DFT results

1. orthorhombic Sc3NbN4 (Cmmm): WC computed electronic band gap 0.00 eV
2. HgSe (R3m): PBEsol atomic volume 28.9 Å^3/atom; vs experimental value: HgSe (F-43m): volume 27.98 Å³/atom (diffraction)
3. trigonal SrMg2Sb2 (P-3m1): r2SCAN atomic volume 30.4 Å^3/atom; vs experimental value: volume 29.96 Å³/atom (diffraction)
4. tetragonal MgTaSb (P4/nmm): HSE06 atomic volume 21.1 Å^3/atom
5. monoclinic Ba3Sr5Sn16 (Pm): optB88-vdW (remark: doubtful: it includes the strain energy of another functional's geometry) heat of formation -0.46 eV/atom
6. monoclinic CsRbOsO2F4 (Cm), biaxial ε_∥ = -1.5%, (001) plane: HSE06 computed electronic band gap 3.17 eV
7. AsNO (P32), on the lattice of PNO: PBEsol (remark: without LO-TO splitting) maximum zone-center phonon frequency (no LO-TO splitting) 1000 1/cm
8. cubic Ti3Ru (Fm-3m): MACE-MPA-0 (machine-learned potential) min. optical phonon freq. at Γ (imag. as negative) 130.8 1/cm
9. orthorhombic Nb8AsP7 (Cmm2), 3 GPa: PBEsol DOS within ~0.4 eV of E_F 0.247 states/eV per atom
10. rhombohedral LiAgBiAsO6 (R3): HSE06 (remark: doubtful) hole effective mass (harmonic mean over directions) 2.332 m₀
11. GaAlSeS (P3m1): M06-SX computed electronic band gap 2.19 eV
12. orthorhombic HfSi2GeO8 (Cmm2): r2SCAN (remark: without LO-TO splitting) maximum zone-center phonon frequency (no LO-TO splitting) 908 1/cm
13. tetragonal CaIrNiSi2 (I-4m2): HSE06 min. optical phonon freq. at Γ (imag. as negative) 162.4 1/cm
14. cubic BaIBr (F-43m): rVV10 atomic volume 43.0 Å^3/atom
15. CuCdScS3 (Cm): SevenNet-l3i5 (machine-learned potential) (remark: without LO-TO splitting) maximum zone-center phonon frequency (no LO-TO splitting) 325 1/cm
16. MgYPd2 (P4/mmm): r2SCAN cell length a 3.403 Å, unit-cell edge length c 6.467 Å, crystal density 7.230 g/cm^3, mean nearest-neighbour (NN) spacing 2.858 Å